Computed values

At the DFT-PBEsol level, Cl4 K3 Na1 (space group Cmmm, No. 65) (remark: without LO-TO splitting) shows a maximum zone-center phonon frequency (no LO-TO splitting) of 174 cm^-1.

At the DFT-PBEsol level, Co5 Ni1 (space group P2/m, No. 10) (remark: without LO-TO splitting) shows a maximum zone-center phonon frequency (no LO-TO splitting) of 285 cm^-1.

According to DFT-HSE06, Al2 Ga3 In3 N8 (space group P3m1, No. 156) (remark: without LO-TO splitting) has a maximum zone-center phonon frequency (no LO-TO splitting) of 824 cm^-1.

At the DFT (LDA) level, Os1 Y1 (space group P6<sub>3</sub>/mmc, No. 194) (remark: without LO-TO splitting) shows a maximum zone-center phonon frequency (no LO-TO splitting) of 276 cm^-1.

According to SevenNet-0 (machine-learned potential), Ga4PAs2Sb (space group I-4) (-3% uniaxial strain along [110], other dimensions held) (remark: without LO-TO splitting) has a maximum zone-center phonon frequency (no LO-TO splitting) of 318 cm^-1.

According to GFN1-xTB (tight binding), hexagonal diamond Si (space group P63/mmc) (-0.5% uniaxial strain along [0001]) (remark: without LO-TO splitting) has a maximum zone-center phonon frequency (no LO-TO splitting) of 441 cm^-1. In the lab, unstrained Si (4-layer polytype, P63/mmc) shows a highest zone-centre phonon of 516 cm⁻¹ (powder, Raman at room temperature).

According to GFN1-xTB (tight binding), Al1 As2 Ga5 P4 (space group P3m1, No. 156) (-2% uniaxial strain along [11-20]) (remark: without LO-TO splitting) has a maximum zone-center phonon frequency (no LO-TO splitting) of 386 cm^-1.

At the DFT-PBEsol level, Zn2In3AlO8 (space group R-3m) (remark: without LO-TO splitting) shows a maximum zone-center phonon frequency (no LO-TO splitting) of 613 cm^-1.

According to DFT-PBEsol, B4 Mo1 (space group P6<sub>3</sub>/mmc, No. 194) (remark: without LO-TO splitting) has a maximum zone-center phonon frequency (no LO-TO splitting) of 931 cm^-1.

At the DFT-PBEsol level, Ti3NbAl4 (space group C2) (remark: without LO-TO splitting) shows a maximum zone-center phonon frequency (no LO-TO splitting) of 383 cm^-1.

At the PET-MAD-S 1.6 (machine-learned potential) level, Be2 S5 Zn3 (space group R3m, No. 160) (remark: without LO-TO splitting) shows a maximum zone-center phonon frequency (no LO-TO splitting) of 631 cm^-1.

According to SevenNet-0+D3(BJ) (machine-learned potential), B5 P3 Sb2 (space group R3m, No. 160) (+1% biaxial strain in the (0001) plane) (remark: without LO-TO splitting) has a maximum zone-center phonon frequency (no LO-TO splitting) of 722 cm^-1.

At the DFT-r2SCAN level, O3 V5 Zr1 (space group P31m, No. 157) (remark: without LO-TO splitting) shows a maximum zone-center phonon frequency (no LO-TO splitting) of 562 cm^-1.

At the DFT-PBEsol level, Al1 In1 S2 (space group C2/m, No. 12) (remark: without LO-TO splitting) shows a maximum zone-center phonon frequency (no LO-TO splitting) of 520 cm^-1.

At the PET-MAD-S 1.6 (machine-learned potential) level, Li2 Sc1 Se4 Y1 (space group P2/m, No. 10) (remark: without LO-TO splitting) shows a maximum zone-center phonon frequency (no LO-TO splitting) of 297 cm^-1.

At the SevenNet-l3i5 (machine-learned potential) level, Au1 Ni1 Sn4 (space group P4/mmm, No. 123) (remark: without LO-TO splitting) shows a maximum zone-center phonon frequency (no LO-TO splitting) of 114 cm^-1.

At the PET-MAD-S 1.6 (machine-learned potential) level, As1 Ga1 In1 P1 (space group R3m, No. 160) (remark: without LO-TO splitting) shows a maximum zone-center phonon frequency (no LO-TO splitting) of 360 cm^-1.

At the DFT-r2SCAN level, Cu5 Ti1 (space group Cmmm, No. 65) (remark: without LO-TO splitting) shows a maximum zone-center phonon frequency (no LO-TO splitting) of 263 cm^-1.

At the DFT-r2SCAN level, Mo1 P2 (space group C2/m, No. 12) (at 12 GPa) (remark: without LO-TO splitting) shows a maximum zone-center phonon frequency (no LO-TO splitting) of 520 cm^-1.

At the N12 level, B3PAsSb (space group P3m1) (at 4 GPa) (remark: without LO-TO splitting) shows a maximum zone-center phonon frequency (no LO-TO splitting) of 801 cm^-1.

According to PET-OMat-S (machine-learned potential), Ge1 S5 Sr4 (space group I4, No. 79) (at 2 GPa) (remark: without LO-TO splitting) has a maximum zone-center phonon frequency (no LO-TO splitting) of 250 cm^-1.

At the DFT-HSE06 level, Al3 As2 In1 N2 (space group P3m1, No. 156) (at 20 GPa) (remark: without LO-TO splitting) shows a maximum zone-center phonon frequency (no LO-TO splitting) of 803 cm^-1.

At the DFT-PBEsol level, Mg3 S1 Te2 (space group Cc, No. 9) (+1.5% biaxial strain in the (001) plane, other dimensions held) (remark: without LO-TO splitting) shows a maximum zone-center phonon frequency (no LO-TO splitting) of 302 cm^-1.

According to DFT-PBEsol, BaO (space group P63mc) (remark: without LO-TO splitting) has a maximum zone-center phonon frequency (no LO-TO splitting) of 377 cm^-1. Experimentally, BaO (Fm-3m) has a highest zone-centre phonon of 146 cm⁻¹ (infrared TO mode).

According to DFT-PBEsol, hexagonal CdS (remark: without LO-TO splitting) has a maximum zone-center phonon frequency (no LO-TO splitting) of 296 cm^-1. In experiments on CdS (F-43m), the highest zone-centre phonon is 246 cm⁻¹ (film, 4.1 nm, 100 K, in situ resonant Raman).

According to DFT-PBEsol, As1 Ba1 O8 P1 Zr1 (space group Cm, No. 8) (remark: without LO-TO splitting) has a maximum zone-center phonon frequency (no LO-TO splitting) of 1124 cm^-1.

At the DFT-PBEsol level, Hg1 S3 Zn2 (space group C2, No. 5) (remark: without LO-TO splitting) shows a maximum zone-center phonon frequency (no LO-TO splitting) of 352 cm^-1.

According to DFT-r2SCAN, Hf2 Ru1 Ti2 (space group R-3m, No. 166) (on the lattice of Ti2Nb2Ru) (remark: without LO-TO splitting) has a maximum zone-center phonon frequency (no LO-TO splitting) of 318 cm^-1.

At the AM05 level, In3 Mg2 (space group R-3m, No. 166) (remark: without LO-TO splitting) shows a maximum zone-center phonon frequency (no LO-TO splitting) of 234 cm^-1.

According to DFT-r2SCAN, Pd2Ni4ZnCd5 (space group I4/mmm) (at 6 GPa) (remark: without LO-TO splitting) has a maximum zone-center phonon frequency (no LO-TO splitting) of 251 cm^-1.

At the PET-OMat-S (machine-learned potential) level, HfTiGe4 (space group Amm2) (remark: without LO-TO splitting) shows a maximum zone-center phonon frequency (no LO-TO splitting) of 243 cm^-1.

At the DFT-PBEsol level, CuAgBi (space group P63mc) (remark: without LO-TO splitting) shows a maximum zone-center phonon frequency (no LO-TO splitting) of 173 cm^-1.